DFT results

Crystal & Symmetry & System & Functional & Remark & Result & experiment \\
\hline
monoclinic TlLiCd₃O₄ & Cm, monoclinic & - & DFT (PBEsol) & doubtful & hole mass (harmonic mean over directions) 1.012 m_e & - \\
tetragonal Sc₂TiGeN & P4/mmm, tetragonal & same cell size and shape as Sc₂TiSnN & hybrid DFT (HSE06) & - & density of states within about 0.2 eV of the Fermi level 0.420 states/eV per atom; spin polarisation near the Fermi level -5.44 %; largest spin moment on one atom 0.980 μB & - \\
monoclinic Pt₂SSe₃ & Cm, monoclinic & P = 6 GPa & r2SCAN+D3(BJ) & - & volume 18.2 Å³/atom & - \\
trigonal GaAl₂As₃ & P3m1, trigonal & +2% (10-10) biaxial strain & DFT (r2SCAN) & - & lattice constant c 10.02 Å; density 4.107 g/cm³; mean distance to the nearest neighbour 2.463 Å; shortest distance from As to its first shell of neighbours 2.461 Å; longest distance from As to its first shell of neighbours 2.497 Å; strain normal to the (10-10) plane -1.147 % & - \\
tetragonal Be₂ZnHgS₄ & P-42m, tetragonal & - & DFT (PBEsol) & - & bulk modulus 82 GPa & - \\
monoclinic ScBi₂S₄Br & C2/m, monoclinic & - & DFT (r2SCAN) & without LO-TO splitting & top optical phonon 298 cm-1 & - \\
monoclinic MoSSe & Cm, monoclinic & +1.5% (100) biaxial strain & HSE06+D3(BJ) & without LO-TO splitting & top optical phonon 460 cm-1 & MoSSe (P3m1): highest zone-centre phonon 442 cm⁻¹ (film, 1 layer, 10 K, Raman) \\
α-Ti & P63/mmc & +4.5% shear strain between [11-20] and [1-100] & DFT (r2SCAN) & - & mean distance to the nearest neighbour 2.851 Å; shortest distance from Ti to its first shell of neighbours 2.851 Å; longest distance from Ti to its first shell of neighbours 2.994 Å & - \\
orthorhombic CaNiPt₂Al₂ & Cmmm, orthorhombic & - & r2SCAN+rVV10 & - & calculated band gap 0.00 eV & - \\
monoclinic Rb₂BaThSe₄ & P2/m, monoclinic & - & optB86b-vdW & - & volume 35.0 Å³/atom & - \\
cristobalite-type GeO₂ & P4₁2₁2, tetragonal & - & PET-OMat-S (machine-learned potential) & - & volume 15.7 Å³/atom & GeO2 (P42/mnm): volume 9.26 Å³/atom (diffraction) \\
TaRhNi & P63/mmc & - & PET-OMat-S (machine-learned potential) & - & elastic constant C44 52.84 GPa; Poisson's ratio (Hill average) 0.371; longitudinal speed of sound in a polycrystal 4.967 km/s; transverse speed of sound in a polycrystal 2.247 km/s; elastic Debye temperature 311.9 K & - \\